DFT results

In$_{2}$GaP$_{2}$As [Imm2, No. 44] | HSE06+D3(BJ) | theoretical bandgap: 1.0 eV
Ag2Se [Cmcm] | WC | theoretical bandgap: 0.2 eV; vs lab value: Ag2Se (P212121): band gap = 0.08 eV (293 K)
In4Br3Cl, sheet | WC | theoretical bandgap: 2.1 eV
(100)-oriented GaAlO$_{3}$ surface [Pmn2$_{1}$, No. 31], 9.2 Å film | HSEsol (remark: doubtful: the cells may differ in a second way, such as a distortion that only some of them made, so their differences needn't come from the stated change) | theoretical bandgap: 4.2 eV; vs lab value: GaAlO3 (alloy, R-3c): band gap = 6.45 eV (film, XPS energy-loss onset)
(001)-oriented AuTeI surface [P2$_{1}$/c, No. 14], 10.7 Å film | DFT (r2SCAN) | theoretical bandgap: 1.3 eV; vs lab value: bulk AuTeI (P21/c): optical gap = 0.9 eV (approximate value, spectral reflectance)
PtSTe [P3m1], sheet, 1 layer | DFT-LDA | theoretical bandgap: 0.9 eV
(0001)-oriented A-La$_{2}$O$_{3}$ surface, 6.0 Å film | HSE06@PBE | theoretical bandgap: 5.4 eV; vs lab value: bulk La2O3 (P-3m1): band gap = 5.4 eV (single crystal, optical absorption edge)
(11-20)-oriented BaHgO$_{2}$ surface [R-3m, No. 166], 6.3 Å film | PBE0@PBE | theoretical bandgap: 4.1 eV
(100)-oriented LaRhSi$_{3}$ surface [I4mm, No. 107], 10.6 Å film | DFT (PBEsol) | theoretical bandgap: 0.0 eV; vs lab value: bulk LaRhSi3 (tI10 (BaNiSn3 type), I4mm): band gap = 0 eV (a metal, no gap)
NiCu [C2/m, No. 12] | DFT (PBEsol) | theoretical bandgap: 0.0 eV
(0001)-oriented Te-I surface, 17.9 Å film | PBEsol+SOC | theoretical bandgap: 0.0 eV; vs lab value: bulk Te (P3121): band gap = 0.33 eV (298 K)
Ag4BrCl3 [Pm-3m] | DFT (r2SCAN) | theoretical bandgap: 1.2 eV
InGa2Al2N5 [Cm] | r2SCAN+rVV10 | theoretical bandgap: 2.1 eV
AgAl$_{3}$, (11-20) slab, about 10 Å thick, with Hg for the outermost Ag | RPBE | theoretical bandgap: 0.0 eV
(111)-oriented PdRu$_{3}$ surface [Pm-3m, No. 221], 13.1 Å film | DFT (PBE) | theoretical bandgap: 0.0 eV
ScGaF6 [R-3] | hybrid DFT (HSE06) | theoretical bandgap: 8.8 eV
(100)-oriented Ta$_{2}$Mo$_{2}$CN surface [I-4m2, No. 119], 8.7 Å film | DFT (PBE) | theoretical bandgap: 0.0 eV
SnSiO4 [P21/c], (010) surface, 9.1 Å film | GLLB-SC | theoretical bandgap: 4.5 eV
InGaPAs [Pmn21], (100) surface, 6.2 Å film | HSE06@PBE | theoretical bandgap: 1.1 eV
(10-10)-oriented Sr$_{2}$MgH$_{6}$ surface [P-3m1, No. 164], 9.4 Å film | PBE0@PBE | theoretical bandgap: 3.1 eV
CsCl [Pm-3m], (110) surface, 11.2 Å film | DFT-LDA | theoretical bandgap: 4.5 eV; vs lab value: bulk CsCl (Pm-3m): band gap = 8.3 eV
GaSBr [Pmmn] | HSE06@PBE | theoretical bandgap: 2.2 eV
(100)-oriented BaCdSbF surface [P4/nmm, No. 129], 4.6 Å film | HSE06@PBE | theoretical bandgap: 1.2 eV
(110)-oriented YScN$_{2}$ surface [P4/mmm, No. 123], 16.5 Å film | BLYP | theoretical bandgap: 0.2 eV